* tetragonal MnAg₃S₄(100) slab (I4̄2m), 5.6 Å film: HSE06 hybrid DFT ionization potential 5.95 eV
* Ca2SF2 (P-3m1), (11-20) surface, 9.7 Å film: HSE06 hybrid DFT ionization potential 5.22 eV
* monoclinic Rb₂CaSn₂Se₄(010) slab (C2/m), 4.2 Å film: HSE06 hybrid DFT ionization potential 4.95 eV
* HgI₂, neutral mercury vacancy (V_Hg) in a sheet, 24-atom cell: r2SCAN+rVV10 (remark: doubtful) ionization potential 6.41 eV
* trigonal ordered SnTe₀.₂₅S₁.₇₅ (P3m1), two-dimensional crystal, 2 layers: DFT-LDA (remark: doubtful) ionization potential 6.43 eV
* Mo2S3Te (Pmc21), sheet, 2 layers: r2SCAN+rVV10 (remark: doubtful) ionization potential 6.14 eV
* tetragonal IrCuO₄(110) slab (I4₁md), 6.6 Å film: HISS ionization potential 7.70 eV
* Cu2HgGeS3Te (Cm), (010) surface, 7.9 Å film: rev-vdW-DF2 ionization potential 5.63 eV
* tetragonal RbSrCl₂Br(100) slab (P4/mbm), 7.6 Å film: sX-LDA ionization potential 7.57 eV
* monoclinic CuAlSTe(010) slab (Cc), 15.9 Å film: PBEsol+D3 ionization potential 5.23 eV
* Mn₂NiO₈, two-dimensional crystal: GAM ionization potential 7.90 eV
* orthorhombic CsRbTlBi(010) slab (Imm2), 15.7 Å film: r2SCAN meta-GGA ionization potential 2.20 eV
* hexagonal ZrSe₂ (P6̄m2), two-dimensional crystal, 1 layer: HSE03 ionization potential 6.83 eV [measured: ZrSe2 (P-3m1): ionisation energy = 6.12 eV (single crystal, (001) face, photoemission)]
* tetragonal PbB₂Se₄(100) slab (I422), 11.1 Å film: TASK ionization potential 5.76 eV
* trigonal ordered Mg₀.₂₅Hg₀.₂₅Zn₀.₅Te(112̄0) slab (P3m1), 8.8 Å film: DFT (PBEsol) ionization potential 5.34 eV
* rhombohedral ordered Cd₀.₆Hg₀.₄Se(112̄0) slab (R3m), 8.6 Å film: HSEsol ionization potential 6.08 eV